DFT results

PET-OMat-S (machine-learned potential) gives Cs2HgTe (cesium mercury telluride) [Fm-3m] a volume per atom of 47 A^3/atom.
r2SCAN+D3(BJ) predicts that TiSe2I2 [C2/m] has a volume per atom of 30 A^3/atom.
LAK gives GaAl3As3Sb [Amm2] a volume per atom of 25 A^3/atom.
PBEsol+D3(BJ) predicts that Ag2ZnGeS4 [Pc] has a volume per atom of 20 A^3/atom.
PET-OMat-S (machine-learned potential) gives Au2Ga2Se3Te [C2] a volume per atom of 27 A^3/atom.
DFT-r2SCAN gives Ba4Pd4Te3Se [Imm2] (+3% biaxial strain in the (010) plane) a volume per atom of 30 A^3/atom.
AFQMC predicts that MgO [F-43m] has a volume per atom of 12 A^3/atom. Measurements on MgO (Fm-3m) find a volume of 9.34 Å³/atom (296 K, diffraction).
DFT-r2SCAN predicts that MnCd3Se4 (manganese cadmium selenide) [P-42m] (remark: doubtful: two programs disagree under PBEsol) has a volume per atom of 28 A^3/atom.
HSE12 gives Pt5Au [P4/mmm] a volume per atom of 16 A^3/atom.
vdW-DF2 predicts that Ba3Lu2S6 (barium lutetium sulfide) [I4/mmm] has a volume per atom of 31 A^3/atom.
AM05 gives ReVB2 (rhenium vanadium boride) [Amm2] a volume per atom of 9 A^3/atom.
r2SCAN+rVV10 predicts that BaNiBiO6 (barium nickel bismuth oxide) [P312] has a volume per atom of 15 A^3/atom.
DFT-PBEsol predicts that Gd3GaC (gadolinium gallium carbide) [Pm-3m] has a volume per atom of 23 A^3/atom.
HSE03 gives FePt2Ni [P4/mmm] (+1% biaxial strain in the (001) plane) a volume per atom of 14 A^3/atom.
r2SCAN+D3(BJ) predicts that Sr3GeO5 [P-43m] has a volume per atom of 16 A^3/atom.
PET-OMAD-S (machine-learned potential) predicts that Pb2SnSe3 (lead tin selenide) [Imm2] has a volume per atom of 28 A^3/atom.
TM predicts that Ca2MgZnGa4Al2 [C222] has a volume per atom of 19 A^3/atom.
DFT-PBEsol predicts that NbAu3 [P4/mmm] has a volume per atom of 17 A^3/atom.
OFR2 gives AlB2 (aluminum diboride) [P6/mmm] (-1% uniaxial strain along [0001]) a volume per atom of 8 A^3/atom.
DFT-r2SCAN gives CaV2O6 [C2/m] a volume per atom of 14 A^3/atom.
DFT-PBEsol gives silicon-III (-1.2% uniaxial strain along [111]) a volume per atom of 18 A^3/atom. In experiments on unstrained Si (Ia-3), the volume is 18.26 Å³/atom (diffraction).
DFT-HSE06 gives B2 nickel monoaluminide [Pm-3m] a volume per atom of 12 A^3/atom. When it is measured, the volume is 11.96 Å³/atom (diffraction).
MACE-MPA-0 (machine-learned potential) gives Pd [Fm-3m] (+2.4% uniaxial strain along [110]) a volume per atom of 16 A^3/atom. Experiment gives unstrained Pd (Fm-3m) a volume of 14.75 Å³/atom (diffraction).
DFT-PBEsol predicts that Ag2GeSSe2 [Cmc21] has a volume per atom of 24 A^3/atom.